YNiSb (F-43m) was studied in GGA-PBEsol, where its Poisson's ratio (Voigt–Reuss–Hill average) equals 0.245, its longitudinal wave speed c$_{L}$ in a polycrystal equals 5.034 km/s, its shear sound speed (polycrystalline) equals 2.926 km/s and its θ$_{D}$^el equals 352.9 K.
Within GGA-PBEsol, SbB$_{3}$N$_{4}$ (P-6m2) is found to have a calculated band gap of 0.0 eV.
Within MACE-MPA-0 (machine-learned potential), CoNiSi$_{4}$ (R-3m) is found to have a volume of 13 Å^3/atom.
Mg3PAs (Pmm2) (+3% biaxial strain in the (001) plane, other dimensions held) was studied in GGA-PBEsol (remark: doubtful), where its static relative permittivity equals 15.
ZnTe (Cmcm) (at the lattice parameters of MnTe) was studied in rSCAN (remark: doubtful), where its DOS near E$_{F}$ (about ±0.4 eV) equals 0.185 states/eV per atom.
B$_{3}$AlP$_{2}$Sb$_{2}$ (Amm2) was studied in PET-MAD-S 1.6 (machine-learned potential), where its frequency of the lowest Γ-point optical mode (negative values denote imaginary frequencies) equals 73.79 cm-1.
Within SevenNet-0 (machine-learned potential), GeSi$_{5}$C$_{6}$ (P3m1) is found to have a volume of 11 Å^3/atom.
Within SCAN, Ba$_{2}$HfPbO$_{6}$ (P4/mmm) ((001)-plane biaxial strain: -0.75%) is found to have an electron effective mass of 0.20 mₑ.
Within revTPSS, Hf$_{2}$TiN$_{3}$ (P-3m1) (+4.5% biaxial strain in (0001), no Poisson relaxation) is found to have a DOS near E$_{F}$ (about ±0.2 eV) of 0.386 states/eV per atom.
Within GGA-PBEsol, Zr$_{5}$CN$_{4}$ (C2/m) ((100)-plane biaxial strain: +3%) is found to have a volume of 12 Å^3/atom.
Within rVV10, GeSc$_{2}$Se$_{2}$Te$_{2}$ (R3m) is found to have a ΔH$_{f}$ of -1.1 eV per atom.
Ag$_{2}$CdPb (Fm-3m) was studied in PET-OMat-S (machine-learned potential), where its C11 equals 54.26 GPa, its C12 equals 55.36 GPa and its C44 equals 9.99 GPa.
Within GGA-PBEsol, CoNiO2 (R-3m) is found to have an a-axis lattice constant of 2.846 Å, a c lattice constant of 15.05 Å, a density ρ of 7.063 g cm⁻³ and a mean nearest-neighbor separation of 2.059 Å.
Na4SSe (P4/mmm) (+2% biaxial strain in the (001) plane, other dimensions held) was studied in DFT-LDA, where its electron effective mass equals 0.24 mₑ.
HfTiO$_{4}$ (P-4m2) was studied in PBE+U (remark: without LO-TO splitting), where its top zone-centre optical mode equals 669 cm-1.
Within GGA-PBEsol, LuAlN$_{2}$ (P4/mmm) is found to have a volume of 11 Å^3/atom.
Within GGA-PBEsol, Cr4ZnSiC2 (P-6m2) is found to have a density ρ of 6.447 g cm⁻³, a mean nearest-neighbor separation of 2.093 Å, an a-axis lattice constant of 2.820 Å, a c lattice constant of 12.17 Å and an average Si-site bond length (12 nearest neighbors) of 2.642 Å.
rocksalt SnS (Fm-3m) was studied in PET-MAD-S 1.6 (machine-learned potential), where its arithmetic mean of the Voigt and Reuss shear moduli equals 28.00 GPa, its VRH Young's modulus equals 72.01 GPa, its ΔE (vs. Pnma phase) equals 82.22 meV atom⁻¹, its Poisson's ratio (Voigt–Reuss–Hill average) equals 0.286, its longitudinal wave speed c$_{L}$ in a polycrystal equals 4.296 km/s and its shear sound speed (polycrystalline) equals 2.352 km/s. When SnS (Pnma) is measured, the shear modulus is 14.5 GPa (ultrasonic pulse echo), the Young's modulus is 39.6 GPa (ultrasonic pulse echo), the Poisson's ratio is 0.251 (polycrystal, 97% dense, ultrasonic longitudinal and transverse speeds), the longitudinal speed of sound is 3715 m/s (ultrasonic pulse echo) and the transverse speed of sound is 1701 m/s (ultrasonic pulse echo).
CO$_{2}$ (R32) was studied in HSE, where its calculated band gap equals 8.0 eV.
LuTaO4 (Pmn21) was studied in SevenNet-l3i5 (machine-learned potential), where its volume equals 21 Å^3/atom. As measured, LuTaO4 (P2/c) has a volume of 11.92 Å³/atom (diffraction).
SrRuO3 (I4/mcm) was studied in HSE06+D3(BJ)-ATM, where its net magnetic moment μ equals 0.4 μ_B/atom. In the lab, SrRuO3 (Pnma) shows a saturation moment per atom of 0.32 μB.
GaAlO$_{3}$ (R3c) (-2% strain applied along the [0001] axis) was studied in GGA-PBE, where its frequency of the lowest Γ-point optical mode (negative values denote imaginary frequencies) equals 184.0 cm-1.
ZrTaCo$_{6}$Al$_{4}$ (Pmm2) was studied in PET-OMat-S (machine-learned potential), where its volume equals 13 Å^3/atom.
CsAsTe$_{2}$ (P4/mbm) was studied in GGA-PBEsol, where its ΔH$_{f}$ equals -0.2 eV per atom.